Compound  Symmetry  Case  measured  Theory  Remark  Result
InGaSe2  P-3m1  -  -  PBE+D3(BJ)  without LO-TO splitting  top optical phonon 264 cm⁻¹
WC-type MoP  -  -  a = 3.23 Å (hP2), density 7.34 g/cm³ (hexagonal, 298 K)  PBEsol  -  lattice constant a 3.208 Å; lattice constant c 3.174 Å; density 7.450 g/cm³; mean distance to the nearest neighbour 2.439 Å
ordered Zr<sub>0.25</sub>Ti<sub>0.75</sub>Se<sub>2</sub>  P-4m2, No. 115  -  -  PBEsol  -  lattice constant a 5.110 Å; lattice constant c 10.30 Å; density 5.348 g/cm³; mean distance to the nearest neighbour 2.522 Å; shortest distance from Ti to its first shell of neighbours 2.500 Å; longest distance from Ti to its first shell of neighbours 2.555 Å
CuAgCl2  P4/mmm  -  -  PBE  -  lowest optical phonon at the zone centre (negative if imaginary) -108.4 cm⁻¹
L10 NiPt  P4/mmm, No. 123  -  -  PBE  -  density 15.73 g/cm³; mean distance to the nearest neighbour 2.642 Å; lattice constant a 2.719 Å; lattice constant c 3.624 Å; shortest distance from Pt to another atom 2.642 Å
Sc<sub>3</sub>Ga<sub>2</sub>AlN<sub>6</sub>  P3m1, No. 156  -  -  PET-MAD-S 1.6 (machine-learned potential)  -  volume 12.7 Å³ per atom
Ca<sub>3</sub>Ga  Fm-3m, No. 225  -  -  LDA  -  energy of formation -0.13 eV per atom
Al3As2Sb  P3m1  -0.75% uniaxial strain along [0001]  -  HSE06@PBE  -  calculated smallest direct gap 1.423 eV
CdZn<sub>5</sub>S<sub>4</sub>Se<sub>2</sub>  P3m1, No. 156  uniaxial [1-100] strain of -0.8%  -  HSE06@PBE  -  calculated band gap 2.24 eV
PbSi<sub>7</sub>  R3m, No. 160  -  -  LAK  -  density of states within about 0.2 eV of the Fermi level 0.102 states/eV per atom
Sn<sub>2</sub>AuIn  Fm-3m, No. 225  -  -  PET-OMAD-S (machine-learned potential)  -  volume 23.3 Å³ per atom
Er<sub>4</sub>Co<sub>2</sub>P<sub>5</sub>  P-3m1, No. 164  -  -  PBE  4f levels left out  calculated gap between filled and empty bands at the mesh's k-points, which can be wider than the band gap (0 if under 0.1 eV) 0.00 eV
Be<sub>3</sub>AlPBi<sub>2</sub>  P-6m2, No. 187  -  -  PET-MAD-S 1.6 (machine-learned potential)  without LO-TO splitting  top optical phonon 584 cm⁻¹
low quartz (SiO<sub>2</sub>)  -  -  SiO2 (P42/mnm): optical gap 8.75 eV (single crystal, 290 K, optical absorption threshold)  HSE03  -  calculated smallest direct gap 7.529 eV
MnHfO<sub>3</sub>  R3c, No. 161  -  -  PBE  not the ground state; doubtful  mean electron mass 2.85 electron masses
Li<sub>5</sub>F<sub>3</sub>Cl<sub>2</sub>  R-3m, No. 166  at 3 GPa  -  PBEsol  -  volume 10.7 Å³ per atom
TaRuSb  F-43m  -  -  PET-OMat-S+D3(BJ) (machine-learned potential)  -  longitudinal speed of sound in a polycrystal 4.993 km/s; transverse speed of sound in a polycrystal 2.251 km/s; elastic Debye temperature 282.2 K
ordered Ga<sub>0.5</sub>Al<sub>0.5</sub>P  P-4m2, No. 115  -  -  PET-OMAD-S (machine-learned potential)  -  volume 20.3 Å³ per atom
LaMnRuSi<sub>2</sub>  I-4m2, No. 119  -  -  PBEsol  -  density of states within about 0.2 eV of the Fermi level 0.490 states/eV per atom; spin polarisation near the Fermi level -3.44 %; largest spin moment on one atom 2.458 μB
YRu<sub>4</sub>Al<sub>8</sub>  I4/mmm, No. 139  -  -  PBE  -  density of states within about 0.4 eV of the Fermi level 0.711 states/eV per atom
Pt<sub>2</sub>PdNiGe<sub>4</sub>  Pm, No. 6  uniaxial [001] strain of -1.5%  -  PBEsol  -  density of states within about 0.2 eV of the Fermi level 0.276 states/eV per atom; energy relative to the unstrained cell 1.492 meV/atom; uniaxial stress, positive in tension -2.016 GPa
NbW3O8  Cmmm  on the lattice of NbV3O8  -  r²SCAN  -  density of states within about 0.4 eV of the Fermi level 0.345 states/eV per atom
WMoSeTe<sub>3</sub>  P3m1, No. 156  (0001) in-plane biaxial strain of +1%  -  rev-vdW-DF2  doubtful  hole mass (harmonic mean over directions) 1.310 m_e
Pd3AlPb2Br2  Imm2  -  -  rev-vdW-DF2  -  lattice constant a 3.955 Å; lattice constant b 4.490 Å; lattice constant c 21.98 Å; density 7.832 g/cm³; mean distance to the nearest neighbour 2.701 Å; shortest distance from Br to its first shell of neighbours 2.704 Å